We ran GGA-PBEsol on Pd2Bi (No. 36) (fixed Pd2Sb cell) and found that its elastic Debye temperature is 226.6 K.

We ran SevenNet-0 (machine-learned potential) on SiGe11 (No. 21) and found that its elastic Debye temperature is 209.0 K.

When MoIrAu (No. 11) is calculated with GGA-PBEsol, the elastic Debye temperature is 322.7 K.

We ran HSE on B2PN (No. 122) and found that its elastic Debye temperature is 1379 K.

When Al2Cu (I4/mcm) is measured, the Debye temperature is 402 K (single crystal, from elastic constants, pulse-echo-overlap elastic constants at 4.2 K). We ran PET-OMAD-S (machine-learned potential) on Al2Cu (I4/mmm) and found that its elastic Debye temperature is 279.9 K.

When LaMgPS (No. 166) is calculated with GGA-PBEsol, the elastic Debye temperature is 312.9 K.

When LaNiAl (phase not stated) is measured, the Debye temperature is 228 K (calorimetric, heat capacity). When LaNiAl (C2/m) is calculated with HSE, the elastic Debye temperature is 300.3 K.

We ran r²SCAN on Mg2Pt9Ir (No. 123) and found that its elastic Debye temperature is 302.1 K.

When ZrSe (No. 194) is calculated with GGA-PBEsol, the elastic Debye temperature is 409.4 K.

When AuRhS2 (No. 194) is calculated with N12, the elastic Debye temperature is 262.9 K.

We ran r²SCAN on Pd2BiTe (P-6m2) and found that its elastic Debye temperature is 190.8 K.

We ran PET-OMat-S (machine-learned potential) on Pb8S5Se3 (C2/m) (C2/m order with 46% unlike pairs) and found that its elastic Debye temperature is 197.2 K.

When MgLa2SiO6 (No. 148) is calculated with r²SCAN (remark: doubtful: two programs disagree under PBEsol), the elastic Debye temperature is 564.4 K.

When Nb2WMo (P4/mmm) is calculated with r²SCAN, the elastic Debye temperature is 338.5 K.

When K5AgO2Se (P4/mmm) (on the lattice of K5AgO2Po) is calculated with HISS, the elastic Debye temperature is 218.7 K.

When Ga3AlAsBi3 (No. 25) is calculated with GGA-PBEsol, the elastic Debye temperature is 204.0 K.

When Ag3AuO6 (P1) is calculated with r²SCAN, the elastic Debye temperature is 315.7 K.

We ran MACE-MPA-0 (machine-learned potential) on Ba2AuN (Cmcm) and found that its elastic Debye temperature is 139.1 K.

We ran GGA-PBEsol on RbCaLuF6 (P-6) and found that its elastic Debye temperature is 351.2 K.

When YCoMn (No. 51) is calculated with GGA-PBEsol, the elastic Debye temperature is 348.8 K.

As measured, TiRh (phase not stated) has a Debye temperature of 383 K (calorimetric). When TiRh (P4/mmm) is calculated with r²SCAN, the elastic Debye temperature is 343.3 K.

When Pt4In3Tl (No. 69) is calculated with GGA-PBEsol, the elastic Debye temperature is 96.89 K.

Experimentally, Ag2Te (α, monoclinic, P21/c) has a Debye temperature of 150 K (80 K). When Ag2Te (No. 63) is calculated with HSE (remark: doubtful: it relaxed to a cell whose proportions differ from the given one's by over 8%), the elastic Debye temperature is 112.8 K.

When Ba2BiNbO6 (No. 12) is calculated with r²SCAN, the elastic Debye temperature is 334.9 K.

When InAlPSb (No. 115) is calculated with GGA-PBEsol, the elastic Debye temperature is 281.9 K and the hole mass (harmonic mean over directions) is 0.135 m_e.

We ran r²SCAN on BaSrPb2S4 (No. 10) and found that its elastic Debye temperature is 247.8 K.

We ran SevenNet-0+D3(BJ) (machine-learned potential) on In5Ga2P5As2 (No. 44) and found that its elastic Debye temperature is 256.4 K.

We ran r²SCAN on Ba3CaTe4 (P4/mmm) and found that its elastic Debye temperature is 189.4 K.

We ran r²SCAN on TiMo (No. 12) and found that its elastic Debye temperature is 320.8 K.

When Cs4Na2SbP (No. 187) is calculated with GGA-PBEsol, the elastic Debye temperature is 132.9 K.

When K2Li2HfTe4 (No. 12) is calculated with GGA-PBEsol, the elastic Debye temperature is 191.3 K.

We ran GGA-PBEsol on InAl3SbAs3 (P3m1) and found that its elastic Debye temperature is 300.9 K.